Compound, Symmetry, Case, Functional, Result, experimental value
cubic MgLiAs, "F4̄3m, cubic", +1.5% axial strain along [001] at fixed cross-section, DFT (PBE), mean distance to the closest neighbouring atom 2.700 Å; shortest Li–neighbor distance in the first coordination shell 2.700 Å; d_max from Li to its first coordination shell 2.700 Å, -
monoclinic AlSc₂N₃, "C2/m, monoclinic", -, PET-OMat-S (machine-learned potential), G_VRH 143.0 GPa; Hill-averaged Young's modulus 349.5 GPa; highest Γ-point phonon frequency of the simulation cell 672.9 cm^-1; ΔE relative to the Immm configuration -7.938 meV per atom, -
cubic perovskite NbAgO₃, -, -, DFT (r2SCAN), V/N 12.4 A^3/atom, "NbAgO3 (Pbcm): volume 12.15 Å³/atom (292 K, diffraction)"
CdHgSe2, P3m1, +0.5% biaxial strain in the (0001) plane, DFT (PBE), V/N 30.5 A^3/atom, -